Computed values

According to r²SCAN0, cubic perovskite potassium manganese fluoride (Pm-3m) has a theoretical lowest direct bandgap of 6.49 eV.
According to DFT-r2SCAN, A15 vanadium-gallium (remark: in its own antiferromagnetic order) has a net spin moment of 0.00 μ_B/atom.
According to r²SCAN0, double perovskite Ba2CoWO6 has a spin contribution to the Co magnetic moment of 2.69 Bohr magnetons. When it is measured, the ordered moment is 2 μB (for Co, at 2 K, by neutron diffraction, on a powder).
According to BEEF-vdW, Gd3Ga5O12 (Ia-3d) has an isotropic shear modulus of 76.3 GPa, an orientation-averaged Young's modulus of 195 GPa, a polycrystalline Poisson's ratio ν of 0.277, an elastic stiffness coefficient c11 of 241 GPa, an elastic stiffness coefficient c12 of 98.2 GPa and an elastic stiffness coefficient c13 of 98.2 GPa. In the lab, Gd3Ga5O12 (Ia-3d) shows a shear modulus of 88.41 GPa (garnet, single crystal, 293 K, Hill average of single-crystal constants, adiabatic, ultrasonic pulse), a Young's modulus of 222 GPa (garnet), a Poisson's ratio of 0.282 (garnet, single crystal, 293 K, Hill average of single-crystal constants, adiabatic, ultrasonic pulse), a C11 of 287 GPa (garnet) and a C12 of 116 GPa (garnet).
At the DD-r²SCANH with spin-orbit coupling level, CsInTe2 (C2/c) (on the r2SCAN+rVV10 structure) shows a theoretical energy gap of 2.63 eV. As measured, CsInTe2 (I4/mcm) has a band gap of 2.16 eV.
At the revPBE level, KTP-type thallium titanyl phosphate shows a theoretical lowest direct bandgap of 2.87 eV.
At the r²SCAN+rVV10 level, reedmergnerite (NaSi3BO8) shows a cell volume per atom of 11.1 Å^3/atom. In the lab, it shows a volume of 11.33 Å³/atom (diffraction).
According to DFT-PBEsol, manganese phosphorus triselenide (MnPSe3) (R-3) has a cell volume per atom of 22.8 Å^3/atom.